First-principles data

HSE06@PBE run on trigonal Y3BAs4 (space group P3m1), external pressure of 8 GPa finished: calculated direct gap Eg,dir = 0.897 eV
HSE06+D4 run on monoclinic In2GaPAs2 (space group Cm), -2% equibiaxial strain in (001) finished: calculated direct gap Eg,dir = 1.056 eV
PBE+U run on defect chalcopyrite mercury selenogallate finished: calculated direct gap Eg,dir = 0.996 eV; vs measured: smallest direct gap 1.95 eV (thiogallate, 300 K, optical)
r2SCAN run on rhombohedral Ga7P4As3 (space group R3m) finished: calculated direct gap Eg,dir = 1.262 eV
HSE06 run on GeSb2Se2Te2, sheet (remark: doubtful: the step to a band edge, which was taken from another method's bands, may not hold here) finished: calculated direct gap Eg,dir = 0.957 eV
HSE06 run on monoclinic SnZnO2 (space group C2/m) finished: calculated direct gap Eg,dir = 2.037 eV
HSE06@PBE run on hexagonal LiSnN (space group P63mc) finished: calculated direct gap Eg,dir = 2.324 eV
HSE06 run on ordered AlSe0.5S0.5, 2D sheet, +6% in-plane biaxial strain finished: calculated direct gap Eg,dir = 2.601 eV
r²SCAN+rVV10 run on 2H-CuInO2 (space group P63/mmc), -3% biaxial strain in the (0001) plane, other dimensions held finished: calculated direct gap Eg,dir = 1.391 eV
r2SCAN run on HfO2 (space group P42/nmc) finished: calculated direct gap Eg,dir = 5.368 eV; vs measured: HfO2 (monoclinic, P21/c): smallest direct gap 5.61 eV (powder, 300 K, diffuse reflectance)
HSE06 run on orthorhombic divanadium pentoxide (V2O5) (space group Cmcm) finished: calculated direct gap Eg,dir = 3.797 eV; vs measured: V2O5 (Pmmn): smallest direct gap 2.3 eV (powder, diffuse reflectance)
PBEsol run on rhombohedral AlB4N5 (space group R3m), -2% equibiaxial strain in (10-10) finished: calculated direct gap Eg,dir = 3.677 eV
HSEsol run on In2BiSe4 (space group P4/nnc) finished: calculated direct gap Eg,dir = 2.373 eV
HSE06@PBE run on beta-Li3PO4 (space group Pmn21), +1.6% uniaxial strain along [001] finished: calculated direct gap Eg,dir = 7.713 eV; vs measured: unstrained Li3PO4 (γ, Pnma): band gap 8.0 eV (single crystal)
HSE06@PBE run on monoclinic ordered Cd0.75Zn0.25Se (space group P21), ε = +1.5% along [001], all other strain components zero finished: calculated direct gap Eg,dir = 1.519 eV
PBE0@PBE run on orthorhombic LuGaPAs (space group Pmm2), -0.8% equibiaxial strain in (010) finished: calculated direct gap Eg,dir = 2.137 eV
PBE0 run on monoclinic InGaScAlO6 (space group Cm), +2.4% equibiaxial strain in (001) finished: calculated direct gap Eg,dir = 5.026 eV
LDA run on GaScAl2O6 (space group Imm2) finished: calculated direct gap Eg,dir = 2.603 eV
HSE06@PBE run on rhombohedral MgZnNBr (space group R3m) finished: calculated direct gap Eg,dir = 2.495 eV
GW (G0W0 from PBE) run on cubic LaAlO3 (space group Pm-3m), -1.5% uniaxial strain along [111] finished: calculated direct gap Eg,dir = 4.870 eV; vs measured: unstrained LaAlO3 (R-3c): band gap 5.6 eV (single crystal, optical measurement)
HSE06 run on AgSbBr4 (space group P3m1) finished: calculated direct gap Eg,dir = 1.937 eV
GW (G0W0 from PBEsol) run on orthorhombic ordered Ge0.5Si0.5O2 (space group Cmmm), -1% equibiaxial strain in (100) finished: calculated direct gap Eg,dir = 5.419 eV
HSE06@PBE run on trigonal MgGeO2 (space group P3m1) finished: calculated direct gap Eg,dir = 2.116 eV
HSE06@PBE run on trigonal In2GaAlN4 (space group P3m1), +1.6% equibiaxial strain in (0001) finished: calculated direct gap Eg,dir = 1.528 eV
r²SCAN+D4 run on monoclinic barium bismuth oxide (space group C2/m), (100)-plane biaxial strain: +3%, cell clamped out of plane (remark: doubtful: the gap is so narrow that the bands may be crossed or inverted) finished: calculated direct gap Eg,dir = 0.967 eV
RPBE run on GeNb2O6 (space group R3) finished: calculated direct gap Eg,dir = 2.089 eV
GW (G0W0 from PBE) run on tetragonal zirconium(IV) oxide (ZrO2) (space group P42/nmc), -3.6% equibiaxial strain in (110) finished: calculated direct gap Eg,dir = 5.228 eV; vs measured: ZrO2 (tetragonal, P42/nmc): smallest direct gap 5.87 eV (film, nanostructure, 5 nm layers in Al2O3 nanolaminate, Al2O3 absorption subtracted, optical transmission and reflection)
HSE06 run on Y2GaN3 (space group P3m1) finished: calculated direct gap Eg,dir = 2.464 eV
HSE06@PBE run on rhombohedral NaAgClBr (space group R3m) finished: calculated direct gap Eg,dir = 3.722 eV
HSE06@PBE run on tetragonal ordered In0.5Ga0.5N (space group P-4m2) finished: calculated direct gap Eg,dir = 1.462 eV; vs measured: In0.5Ga0.5N (alloy, wurtzite, P63mc): band gap 1.75 eV (film, 295 K, optical absorption)
LDA run on trigonal Sn4PtS10 (space group P-3m1) finished: calculated direct gap Eg,dir = 1.314 eV
PBEsol run on rhombohedral ordered Ga0.5Al1.5O3 (space group R-3) finished: calculated direct gap Eg,dir = 4.562 eV; vs measured: Ga0.5Al1.5O3 (alloy, R-3c): band gap 7.88 eV (film, XPS energy-loss onset)